First-principles data

Crystal; Space group; Case; Functional; Result; experimental value
hexagonal diamond (carbon); -; -; PBEsol on HSE06 bands with spin–orbit coupling; "directionally averaged electron mobility at 300 K 21070 cm²/(V s); electron mobility (⊥ c, 300 K) 15790 cm²/(V s); c-axis electron mobility μn (300 K) 31620 cm²/(V s); μp at 300 K (isotropic average) 6879 cm²/(V s); hole mobility in the ab plane at 300 K 6856 cm²/(V s); out-of-plane (c-axis) hole mobility at 300 K 6925 cm²/(V s)"; "C (Fd-3m): electron mobility 1800 cm²/(V s) (295 K, Hall mobility), hole mobility 2100 cm²/(V s) (295 K, Hall mobility); C (graphite, P63/mmc): electron mobility 20000 cm²/(V s) (in the basal plane, 298 K), electron mobility 100 cm²/(V s) (along c, 300 K), hole mobility 1 m²/(V s) (in the basal plane, 300 K, approximate value), hole mobility 90 cm²/(V s) (along c, 300 K)"
aluminum antimonide (AlSb); -; +0.75% uniaxial deformation along [111]; PBEsol on HSE06 bands with spin–orbit coupling; "directionally averaged electron mobility at 300 K 315.6 cm²/(V s); longitudinal electron mobility (parallel to stress, 300 K) 372.8 cm²/(V s); μn (⊥ stress, avg., 300 K) 286.9 cm²/(V s); μp at 300 K (isotropic average) 604.5 cm²/(V s); 300 K mobility of holes in the loading direction 293.7 cm²/(V s); mean transverse hole mobility μh (⊥ loading axis, T = 300 K) 759.9 cm²/(V s)"; "unstrained AlSb (ZnS type, F-43m): electron mobility 200 cm²/(V s); unstrained AlSb (cubic, F-43m): hole mobility 420 cm²/(V s) (300 K)"
zinc-blende cadmium sulfide; -; -; PBEsol on HSE06 bands with spin–orbit coupling; "directionally averaged electron mobility at 300 K 385.0 cm²/(V s); mean mobility of electrons parallel to the strained plane at T = 300 K 385.0 cm²/(V s); μn (300 K, normal to strain plane) 385.0 cm²/(V s); μp at 300 K (isotropic average) 29.24 cm²/(V s); ⟨μh⟩ in the strained plane (300 K) 29.24 cm²/(V s); hole drift mobility perpendicular to the plane of strain (T = 300 K) 29.24 cm²/(V s)"; "electron mobility 20 cm²/(V s) (sphalerite); CdS (wurtzite, P63mc): hole mobility 50 cm²/(V s) (300 K)"
GaAlN2; P4/mmm; -1.5% uniaxial deformation along [110]; PBEsol on HSE06 bands with spin–orbit coupling; "directionally averaged electron mobility at 300 K 938.4 cm²/(V s); longitudinal electron mobility (parallel to stress, 300 K) 875.2 cm²/(V s); μn (⊥ stress, avg., 300 K) 970.0 cm²/(V s); μp at 300 K (isotropic average) 67.59 cm²/(V s); 300 K mobility of holes in the loading direction 106.0 cm²/(V s); mean transverse hole mobility μh (⊥ loading axis, T = 300 K) 48.37 cm²/(V s)"; "Al0.5Ga0.5N (alloy, P63mc): electron mobility 33.6 cm²/(V s) (film, doped, 1.4e+18 carriers per cm³, 295 K, Hall mobility, van der Pauw Hall effect); Al0.5Ga0.5N (alloy, wurtzite, P63mc): hole mobility 2.7 cm²/(V s) (film, 2.2e+17 carriers per cm³, p-type, Mg-doped, on AlN/sapphire template)"
GaAlP2; P3m1; -1% uniaxial strain along [0001]; PBEsol on HSE06 bands with spin–orbit coupling; "directionally averaged electron mobility at 300 K 319.7 cm²/(V s); longitudinal electron mobility (parallel to stress, 300 K) 295.1 cm²/(V s); μn (⊥ stress, avg., 300 K) 331.9 cm²/(V s); μp at 300 K (isotropic average) 152.7 cm²/(V s); 300 K mobility of holes in the loading direction 116.9 cm²/(V s); mean transverse hole mobility μh (⊥ loading axis, T = 300 K) 170.6 cm²/(V s)"; -
antifluorite Li2Se; Fm-3m; -; PBEsol on HSE06 bands with spin–orbit coupling; "directionally averaged electron mobility at 300 K 120.3 cm²/(V s); μp at 300 K (isotropic average) 28.89 cm²/(V s)"; -
MgO; Fm-3m; -3.6% biaxial strain in the (111) plane; PBEsol on HSE06 bands with spin–orbit coupling; "directionally averaged electron mobility at 300 K 352.3 cm²/(V s); mean mobility of electrons parallel to the strained plane at T = 300 K 341.6 cm²/(V s); μn (300 K, normal to strain plane) 373.6 cm²/(V s)"; unstrained MgO (Fm-3m): electron mobility 10 cm²/(V s)
AlBN2; P3m1; -1.5% uniaxial strain along [1-100]; PBEsol on HSE06 bands with spin–orbit coupling; "directionally averaged electron mobility at 300 K 137.7 cm²/(V s); longitudinal electron mobility (parallel to stress, 300 K) 103.7 cm²/(V s); μn (⊥ stress, avg., 300 K) 154.7 cm²/(V s)"; -
GaBP2; R3m; under biaxial strain of +2% in the (0001) plane; PBEsol on HSE06 bands with spin–orbit coupling; "directionally averaged electron mobility at 300 K 330.2 cm²/(V s); mean mobility of electrons parallel to the strained plane at T = 300 K 335.4 cm²/(V s); μn (300 K, normal to strain plane) 319.8 cm²/(V s); μp at 300 K (isotropic average) 469.2 cm²/(V s); ⟨μh⟩ in the strained plane (300 K) 592.8 cm²/(V s); hole drift mobility perpendicular to the plane of strain (T = 300 K) 222.2 cm²/(V s)"; -
zinc telluride (ZnTe); -; under biaxial strain of +1.5% in the (001) plane; PBEsol on HSE06 bands with spin–orbit coupling; "directionally averaged electron mobility at 300 K 1390 cm²/(V s); mean mobility of electrons parallel to the strained plane at T = 300 K 1386 cm²/(V s); μn (300 K, normal to strain plane) 1399 cm²/(V s); μp at 300 K (isotropic average) 207.2 cm²/(V s); ⟨μh⟩ in the strained plane (300 K) 178.2 cm²/(V s); hole drift mobility perpendicular to the plane of strain (T = 300 K) 265.2 cm²/(V s)"; "unstrained ZnTe (F-43m): hole mobility 100 cm²/(V s) (298 K); unstrained ZnTe (zincblende, F-43m): electron mobility 340 cm²/(V s) (300 K, intrinsic)"
B2AsSb; R3m; +1.5% uniaxial deformation along [0001]; PBEsol on HSE06 bands with spin–orbit coupling; "directionally averaged electron mobility at 300 K 628.8 cm²/(V s); longitudinal electron mobility (parallel to stress, 300 K) 708.2 cm²/(V s); μn (⊥ stress, avg., 300 K) 589.1 cm²/(V s); μp at 300 K (isotropic average) 3286 cm²/(V s); 300 K mobility of holes in the loading direction 1206 cm²/(V s); mean transverse hole mobility μh (⊥ loading axis, T = 300 K) 4326 cm²/(V s)"; -
tetragonal magnesium hydride; -; +2.25% shear deformation between [001] and [100]; PBEsol on HSE06 bands with spin–orbit coupling; directionally averaged electron mobility at 300 K 144.2 cm²/(V s); -
rhombohedral aluminum carbide; R-3m; under biaxial strain of +1% in the (0001) plane; PBEsol on HSE06 bands with spin–orbit coupling; "directionally averaged electron mobility at 300 K 171.7 cm²/(V s); mean mobility of electrons parallel to the strained plane at T = 300 K 228.0 cm²/(V s); μn (300 K, normal to strain plane) 59.03 cm²/(V s); μp at 300 K (isotropic average) 22.07 cm²/(V s); ⟨μh⟩ in the strained plane (300 K) 27.20 cm²/(V s); hole drift mobility perpendicular to the plane of strain (T = 300 K) 11.82 cm²/(V s)"; -
boron nitride (BN); F-43m; under biaxial strain of -1% in the (111) plane; PBEsol on HSE06 bands with spin–orbit coupling; "directionally averaged electron mobility at 300 K 1309 cm²/(V s); mean mobility of electrons parallel to the strained plane at T = 300 K 1340 cm²/(V s); μn (300 K, normal to strain plane) 1246 cm²/(V s); μp at 300 K (isotropic average) 448.7 cm²/(V s); ⟨μh⟩ in the strained plane (300 K) 552.0 cm²/(V s); hole drift mobility perpendicular to the plane of strain (T = 300 K) 242.1 cm²/(V s)"; "BN (cubic, F-43m): hole mobility 500 cm²/(V s) (300 K, p-type, acceptor concentration 5e18 cm-3); BN (zincblende, F-43m): electron mobility 200 cm²/(V s) (n-type, highest achieved, donor density 6e16 cm-3)"
2H-silicon carbide; -; under biaxial strain of +3% in the (0001) plane; PBEsol on HSE06 bands with spin–orbit coupling; "directionally averaged electron mobility at 300 K 597.3 cm²/(V s); μn (300 K, normal to strain plane) 252.5 cm²/(V s); hole drift mobility perpendicular to the plane of strain (T = 300 K) 1006 cm²/(V s)"; "SiC (4H): electron mobility 1000 cm²/(V s) (n-type, approximate); unstrained SiC (4H): hole mobility 120 cm²/(V s) (300 K, maximum)"
zinc-blende CdTe; F-43m; -1.2% biaxial strain in the (001) plane; PBEsol on HSE06 bands with spin–orbit coupling; "directionally averaged electron mobility at 300 K 1324 cm²/(V s); mean mobility of electrons parallel to the strained plane at T = 300 K 1326 cm²/(V s); μn (300 K, normal to strain plane) 1319 cm²/(V s); μp at 300 K (isotropic average) 126.9 cm²/(V s); ⟨μh⟩ in the strained plane (300 K) 137.8 cm²/(V s); hole drift mobility perpendicular to the plane of strain (T = 300 K) 105.3 cm²/(V s)"; "CdTe (F-43m): hole mobility 100 cm²/(V s) (300 K, undoped); unstrained CdTe (zinc blende, F-43m): electron mobility 1000 cm²/(V s) (approximate)"